Simulation summary

Si3CGe2 (#8), neutral Si-site vacancy (site 1 of 3), 36-atom simulation cell, with respect to the elemental phases by PET-OMat-S (machine-learned potential) → energy of formation 3.08 eV
SrInSn4 (#71) by DFT-PBEsol → mean density of states in a window of roughly ±0.2 eV centred on E_F 0.415 states/eV per atom, Hill shear modulus 20.30 GPa, modulus of elasticity (Hill average) 52.54 GPa, Poisson's ratio (Hill) 0.294, longitudinal wave speed c_L in a polycrystal 3.237 km s⁻¹, polycrystalline shear wave velocity 1.749 km s⁻¹
MgTe (R-3m) by HSE06+D3(BJ) → calculated maximum bandgap in the neighbourhood of the Fermi energy 2.822 eV, calculated energy gap between occupied and unoccupied states 2.822 eV [observed: MgTe (F-43m): band gap = 3.6 eV]
wolframite-type magnesium tungstate, substitutional Si on the W site, site fraction 1/4 by DFT-r2SCAN (remark: doubtful: it includes the strain energy of another functional's geometry) → substitution energy 3.38 eV
Mn3FePt2Al6 (#107) by PET-OMat-S (machine-learned potential) → bulk modulus B_0 148 GPa
HfAuAg(100) surface (#129), film 10.3 angstroms in thickness by DFT-HSE06 (remark: doubtful) → mean density of states in a window of roughly ±0.2 eV centred on E_F 0.384 states/eV per atom
AgAsO3 (#148), neutral Ag-on-As antisite, 30-atom simulation cell, with respect to the elemental phases by DFT-r2SCAN → energy of formation 5.89 eV
BaMg2Ag2Ga2(11-20) surface (#166), film 11.3 angstroms in thickness by HISS (remark: doubtful) → mean density of states in a window of roughly ±0.2 eV centred on E_F 0.445 states/eV per atom
SrV3O8 (C2/m), (110) surface, 9.3 Å film by DFT-r2SCAN → surface energy γ 0.97 J/m²
Ag3Sb (#194) by DFT-PBEsol → V/N 18.6 Å^3/atom [observed: Ag3Sb (Pmm2): volume = 18.93 Å³/atom (diffraction)]
MgVI4, neutral I-on-vanadium antisite in a sheet, cell size N_atoms = 36 by HSEsol → calculated maximum bandgap in the neighbourhood of the Fermi energy 1.978 eV, calculated energy gap between occupied and unoccupied states 0.797 eV, M_tot per cell 16 μ_B, largest on-site spin moment 2.685 μ_B
CaMg8 (I4/mmm), Zn substituting for Mg (next to 1 Ca and 11 Mg), 1 in 24 by DFT-r2SCAN → substitution energy 0.01 eV
IrPdSi2(010) surface (#11), film 8.8 angstroms in thickness by mBEEF → E_vac − E_F 5.01 eV
La5Ag3(110) surface (#123), film 5.3 angstroms in thickness by vdW-DF2 → E_vac − E_F 2.34 eV
CaPb2SnTe2S2 (#10) by DFT-HSE06 (remark: doubtful: the cell's symmetry or starting geometry may have kept it from a lower structure) → ΔE_f -0.75 eV per atom
TiAu4 (#12), substitutional Bi on the Ti site, site fraction 1/6 by DFT-PBEsol → substitution energy 2.34 eV
SbAsTe3 (#12), substitutional Pb on the Sb site, site fraction 1/6 by r²SCAN+rVV10 → calculated maximum bandgap in the neighbourhood of the Fermi energy 0.296 eV, calculated energy gap between occupied and unoccupied states 0.000 eV
HfCrSi (Pnma) by HISS → mean density of states in a window of roughly ±0.4 eV centred on E_F 0.234 states/eV per atom
Pb2Sn4S3Se3(10-10) surface (#164), film 7.2 angstroms in thickness by r²SCAN+rVV10 → conduction band minimum below the vacuum level 4.35 eV
ZnCdHg3S2Te3 (Pm) by Stillinger-Weber (force field) → V/N 28.7 Å^3/atom
Ca2CdI6 (#162), ultrathin sheet, 2 layers thick by rVV10 → ionization energy 6.66 eV
Bi5SbS4Te5 (P3m1), Br substituting for S (site 1 of 4), 1 in 12 by rVV10 → substitution energy -0.21 eV
La2Se3 (R-3c) by DFT-r2SCAN → V/N 33.6 Å^3/atom
HfZrTi4N6 (P3m1) by DFT-r2SCAN → mean density of states in a window of roughly ±0.4 eV centred on E_F 0.393 states/eV per atom
Ti2Fe3Pt4 (#12) by DFT-PBEsol → longitudinal wave speed c_L in a polycrystal 4.955 km s⁻¹, polycrystalline shear wave velocity 2.590 km s⁻¹, θ_D^el 359.6 K
Ba2AuS3 (#12), substitutional Bi on the Au site, site fraction 1/5 by DFT-r2SCAN → substitution energy 0.35 eV
Ca3Mg2Al7 (#12), substitutional Hg on the Al site (6-fold site), site fraction 1/21 by DFT (LDA) (remark: doubtful: it includes the strain energy of another functional's geometry) → substitution energy -0.30 eV
At2Br (#5), ultrathin sheet, 3 layers thick by DFT (LDA) → effective mass of electrons 0.45 m_e
NaCN4H3O (#51), ultrathin sheet, 1L by HSE06+D3 → conduction band minimum below the vacuum level 1.31 eV
Ga4Se3Te3 (Cm) by PET-OMAD-S (machine-learned potential) → bulk modulus B_0 27 GPa
SrPt2ZnGe, (100) film, about 9 Å thick (on the ordered crystal's own axes), with Ni for the outermost Pt by DFT-r2SCAN (remark: doubtful) → mean density of states in a window of roughly ±0.2 eV centred on E_F 0.469 states/eV per atom
BPSe4 (#82), neutral interstitial H, cell size N_atoms = 30 by DFT-r2SCAN → largest displacement magnitude among host-lattice atoms 0.467 Å